{"compound": "Mo2NbW", "space_group": "Imm2", "method": "PET-OMat-S (machine-learned potential)", "remark": "without LO-TO splitting", "maximum zone-center phonon frequency (no LO-TO splitting) [1/cm]": 268}
{"compound": "Y3ScO6", "space_group": "R3", "method": "DFT (PBEsol)", "computed smallest direct gap [eV]": 4.612}
{"compound": "MoAs", "space_group": "I41md", "system": "+0.5% biaxial strain in the (001) plane", "method": "DFT (PBE)", "density of electronic states g(E) within roughly 0.2 eV on either side of the Fermi level [states/eV per atom]": 0.697, "Fermi velocity averaged over the Fermi surface [10⁵ m/s]": 3.472}
{"compound": "α-Li2O", "system": "+1.2% biaxial strain in the (001) plane", "method": "SevenNet-l3i5 (machine-learned potential)", "strain-induced change in total energy [meV atom⁻¹]": 1.506, "average in-plane stress (σxx + σyy)/2 (tensile > 0) [GPa]": 2.355}
{"compound": "MgZnO2", "space_group": "R-3m", "system": "+1% biaxial strain in the (0001) plane", "method": "DFT (PBE)", "volume per atom [Å3/atom]": 10.0}
{"compound": "ScTeCl", "system": "2D sheet, +2.4% uniaxial strain in its plane, at right angles to a shortest lattice vector", "method": "r2SCAN meta-GGA", "E_vac − E_CBM [eV]": 4.88}
{"compound": "GaPN2O", "space_group": "Cm", "system": "+3% biaxial strain in the (001) plane", "method": "SevenNet-0 (machine-learned potential)", "volume per atom [Å3/atom]": 12.9}
{"compound": "SnTiPb2O6", "space_group": "Fm-3m", "system": "+1% uniaxial strain along [110]", "method": "PET-MAD-S 1.6 (machine-learned potential)", "volume per atom [Å3/atom]": 12.9}
{"compound": "RhFe3N", "space_group": "Pm-3m", "system": "+0.8% biaxial strain in the (111) plane", "method": "DFT (PBE)", "remark": "doubtful", "volume per atom [Å3/atom]": 11.5}
{"compound": "delta-HfN", "experimental value": "volume 11.53 Å³/atom (diffraction)", "method": "TPSS", "volume per atom [Å3/atom]": 11.6}
{"compound": "Sn5Co2La4", "space_group": "C2/m", "method": "DFT (PBE)", "ΔEf [eV per atom]": -0.62}
{"compound": "Sn2AgAuLi2", "space_group": "P-6m2", "system": "+1% biaxial strain in the (0001) plane", "method": "RPBE+D3", "volume per atom [Å3/atom]": 20.2}
{"compound": "AlGaIn2O6", "space_group": "R3", "system": "+3% biaxial strain in the (0001) plane, other dimensions held", "method": "RPBE", "directionally averaged hole effective mass (harmonic mean) [m0]": 2.793, "strain-induced change in total energy [meV atom⁻¹]": 24.73, "average in-plane stress (σxx + σyy)/2 (tensile > 0) [GPa]": 11.10}
{"compound": "AlInNSb", "space_group": "P3m1", "method": "PET-MAD-S 1.6 (machine-learned potential)", "remark": "without LO-TO splitting", "maximum zone-center phonon frequency (no LO-TO splitting) [1/cm]": 678}
{"compound": "ReNbS4", "system": "2D sheet", "method": "DFT (PBE)", "⟨dNN⟩ [angstrom]": 2.411, "thickness d from the bottommost to the topmost atom [angstrom]": 3.196, "a [angstrom]": 3.209, "cell length b [angstrom]": 5.561, "average distance from the Nb site to its 6 nearest neighbors [angstrom]": 2.459}
{"compound": "Pt4Ge3Si3", "space_group": "P-6m2", "method": "DFT-LDA", "density of electronic states g(E) within roughly 0.2 eV on either side of the Fermi level [states/eV per atom]": 0.359}